Simulation summary

Crystal & Symmetry & Method & Result & observed \\
\hline
Sr3B2S6 & C2/c & r2SCAN & highest phonon frequency 888 cm-1; highest longitudinal phonon frequency at gamma 888 cm-1; mean phonon frequency 273 cm-1; Debye temperature of the mean phonon frequency 525 K; widest phonon gap 310 cm-1; zero point energy 50.9 meV/atom & - \\
zircon-type VTmO$_{4}$ & - & r2SCAN & highest phonon frequency 982 cm-1; highest longitudinal phonon frequency at gamma 976 cm-1; mean phonon frequency 388 cm-1; Debye temperature of the mean phonon frequency 745 K; widest phonon gap 267 cm-1; zero point energy 72.2 meV/atom & - \\
ordered K$_{0.5}$Na$_{0.5}$MgSi$_{2}$O$_{5}$F & C2/m & r2SCAN & highest phonon frequency 1148 cm-1; mean phonon frequency 468 cm-1; Debye temperature of the mean phonon frequency 898 K; widest phonon gap 129 cm-1; zero point energy 87.1 meV/atom; isochoric specific heat at 298 K 0.794 J/(g K) & - \\
CdSmCsSe$_{3}$ & Cmcm & r2SCAN+rVV10 & highest phonon frequency 216 cm-1; highest longitudinal phonon frequency at gamma 216 cm-1; mean phonon frequency 110 cm-1; Debye temperature of the mean phonon frequency 211 K; widest phonon gap 0 cm-1; zero point energy 20.4 meV/atom & - \\
Pt$_{2}$Y$_{2}$O$_{7}$ & Fd$\bar{3}$m & r2SCAN & highest phonon frequency 700 cm-1; mean phonon frequency 378 cm-1; Debye temperature of the mean phonon frequency 725 K; widest phonon gap 19 cm-1; zero point energy 70.3 meV/atom; isochoric specific heat at 298 K 0.300 J/(g K) & - \\
Ba2ZrF8 & Pnma & r2SCAN & highest phonon frequency 533 cm-1; highest longitudinal phonon frequency at gamma 532 cm-1; mean phonon frequency 245 cm-1; Debye temperature of the mean phonon frequency 470 K; widest phonon gap 0 cm-1; zero point energy 45.6 meV/atom & - \\
pre-perovskite TiPbO$_{3}$ & - & r2SCAN & highest phonon frequency 846 cm-1; mean phonon frequency 319 cm-1; Debye temperature of the mean phonon frequency 612 K; widest phonon gap 44 cm-1; zero point energy 59.3 meV/atom; isochoric specific heat at 298 K 0.328 J/(g K) & TiPbO3 (P4mm): Debye temperature 337 K (polycrystal, calorimetric, specific heat) \\
ordered FrBr$_{0.75}$Cl$_{0.25}$ & Pm$\bar{3}$m & r2SCAN+rVV10 & highest phonon frequency 113 cm-1; highest longitudinal phonon frequency at gamma 113 cm-1; mean phonon frequency 58 cm-1; Debye temperature of the mean phonon frequency 111 K; widest phonon gap 16 cm-1; zero point energy 10.7 meV/atom & - \\